Calculated properties

DFT-r2SCAN run on cubic ScCo4Zn (space group F-43m) finished: theoretical bandgap = 0.00 eV
DFT-PBEsol run on orthorhombic AgCNS, -3% biaxial (001) strain at constant perpendicular cell length (remark: without LO-TO splitting) finished: highest Γ-point phonon frequency = 2141 1/cm; vs experiment: unstrained AgCNS (C2/c): highest zone-centre phonon 2150 cm⁻¹ (powder, Raman)
r2SCAN+rVV10 run on Nb2VMn3 (space group P4/mmm), +3% biaxial strain in the (110) plane finished: volume per atom = 13.7 Å3/atom
DFT-r2SCAN run on NaMgCuF6 (space group P312) finished: cell parameter a = 5.110 Å, unit-cell parameter c = 4.857 Å, ρ = 3.399 g/cm^3, ⟨dNN⟩ = 1.950 Å
DFT-r2SCAN run on tetragonal Sr2InO4 (space group I4/mmm) finished: ρ = 5.476 g/cm^3, ⟨dNN⟩ = 2.176 Å, cell parameter a = 4.116 Å, unit-cell parameter c = 12.68 Å, mean distance between the indium site and the 6 closest atoms = 2.085 Å
DFT-HSE06 run on tetragonal Ti2VAu (space group P4/mmm) (remark: doubtful: it includes the strain energy of another functional's geometry) finished: ΔEf = -0.23 eV/atom
DFT-HSE06 run on K2HfF4Cl2 (space group C2/m) finished: effective mass of electrons = 2.89 m_0
HSE12s run on tetragonal Y4Zr4PbSb3 (space group I4mm) finished: theoretical bandgap = 0.00 eV
PET-OMat-S (machine-learned potential) run on CuInBi (space group P63mc) finished: modulus of rigidity (Hill average) = 14.15 GPa, Hill-averaged Young's modulus = 38.86 GPa, elastic stiffness constant C11 = 71.30 GPa, elastic stiffness constant C12 = 44.85 GPa, elastic stiffness constant C13 = 42.63 GPa, elastic stiffness constant C33 = 60.23 GPa
r2SCAN+SOC run on Ca3Al2O6 (space group I4/mmm), at 6 GPa finished: volume per atom = 11.1 Å3/atom; vs experiment: Ca3Al2O6 (Pm-3m) at ambient pressure: volume 13.43 Å³/atom (diffraction)
DFT-PBEsol run on Li2CuGaF6 (space group C2/m) finished: low-frequency dielectric constant = 14.7
r2SCAN+D3(BJ)-ATM run on rhombohedral CaZn3SeTe3 (space group R3m), (0001) biaxial strain, ε = -0.8% finished: ⟨ε∞⟩ = 6.534, n∞ (orientational average) = 2.556
DFT-r2SCAN run on rhombohedral InScZnO4 (space group R3m) finished: volume per atom = 12.7 Å3/atom
DFT (LDA) run on hexagonal cadmium selenide, +1.5% [11-20] uniaxial strain finished: theoretical minimum direct band gap = 0.388 eV; vs experiment: unstrained CdSe (α, P63mc): band gap 1.74 eV (298 K)
DFT-PBEsol run on SiC3N4 (space group Pm) finished: bulk modulus K = 261 GPa
MACE-MPA-0 (machine-learned potential) run on tetragonal CrReNi8 (space group P4/m) finished: bulk modulus K = 223 GPa
WC run on tetragonal ordered Rb0.5Na0.25Li0.25Br (space group P4mm) finished: effective mass of electrons = 0.38 m_0
DFT-HSE06 run on In2Ga3P3Se3 (space group Pmm2) finished: theoretical bandgap = 1.35 eV
BEEF-vdW run on VPdGa (space group P-62m) finished: DOS near EF (about ±0.2 eV) = 1.131 states/eV per atom, DOS spin polarization near EF = 24.12 %, maximum spin magnetic moment on a single atom = 0.485 μB
DFT-HSE06 run on rhombohedral AgTaCl6 (space group R-3), under 1.5 GPa pressure finished: volume per atom = 24.5 Å3/atom
DFT-PBEsol run on rhombohedral KIrSe2 (space group R-3m) (remark: without LO-TO splitting) finished: highest Γ-point phonon frequency = 220 1/cm
SevenNet-0 (machine-learned potential) run on rhombohedral Ba2LaRuO6 (space group R-3), (0001) biaxial strain, ε = +0.75% (remark: not the ground state; without LO-TO splitting) finished: highest Γ-point phonon frequency = 690 1/cm
r2SCAN+D3(BJ) run on hexagonal BiHAt2 (space group P6_3/mmc) finished: theoretical minimum direct band gap = 1.387 eV
DFT-r2SCAN run on trigonal Sc6O (space group P-31m) finished: phonon-limited basal-plane resistivity at room temperature = 144.2 uOhm cm, ρph(300 K) along c = 36.06 uOhm cm, λ = 0.498, electronic MFP λe (T = 300 K) = 1.858 nm
DFT-HSE06 run on NaCaLaBr6 (space group P3), on the lattice of NaSrLaBr6 finished: lowest Γ-point phonon frequency excluding acoustic modes (imaginary reported as negative) = 50.64 1/cm
DFT-r2SCAN run on Ca4PbTe5 (space group I4/mmm), +1.8% shear strain between [100] and [001] finished: lowest Γ-point phonon frequency excluding acoustic modes (imaginary reported as negative) = 29.14 1/cm
TPSS run on Ta2CuCS2 (space group P3m1) finished: ΔEf = -0.72 eV/atom
PET-OMat-S (machine-learned potential) run on orthorhombic W5Ag (space group Cmmm) finished: volume per atom = 16.4 Å3/atom
DFT-r2SCAN run on rhombohedral Li2LuO6I (space group R-3), under 8 GPa pressure finished: low-frequency dielectric constant = 12.3
MACE-MPA-0 (machine-learned potential) run on hexagonal LiCaP (space group P6_3/mmc) (remark: without LO-TO splitting) finished: highest Γ-point phonon frequency = 422 1/cm
DFT-r2SCAN run on tetragonal TiIrCoGe (space group I-4m2), +2% [001] uniaxial strain finished: strain-induced change in total energy = 4.136 meV per atom, uniaxial normal stress (compression negative) = 5.036 GPa
PET-OMat-S (machine-learned potential) run on monoclinic Pb6SSe5 (space group C2/m), (100) biaxial strain, ε = +0.5% finished: volume per atom = 29.7 Å3/atom